{"formula": "B2 ZrRu", "sg": "Pm-3m", "xc": "SCAN", "volume [Å³/atom]": 17, "observed": "volume = 17.16 Å³/atom (diffraction)"}
{"formula": "monoclinic W2Mo2STe7", "sg": "Pm", "case": "uniaxial strain ∥ [100]: +1%", "xc": "rev-vdW-DF2", "unit-cell edge length a [Å]": 6.096, "b [Å]": 3.483, "c-axis length [Å]": 13.98, "crystallographic density Dx [g/cm^3]": 8.310, "⟨dNN⟩ [Å]": 2.655, "minimum first-shell distance around S [Å]": 2.414}
{"formula": "orthorhombic lithium silver fluoride LiAgF2", "sg": "Pmn21", "xc": "r2SCAN meta-GGA", "computed lowest direct bandgap [eV]": 2.100}
{"formula": "KAg2BN2", "sg": "I4/mmm", "xc": "DFT-LDA", "isotropic shear modulus μ (Hill approximation) [GPa]": 8.65, "E_Hill [GPa]": 25.19, "stiffness matrix element C11 [GPa]": 104.1, "stiffness matrix element C12 [GPa]": 83.76, "stiffness matrix element C13 [GPa]": 88.08, "stiffness matrix element C33 [GPa]": 149.8}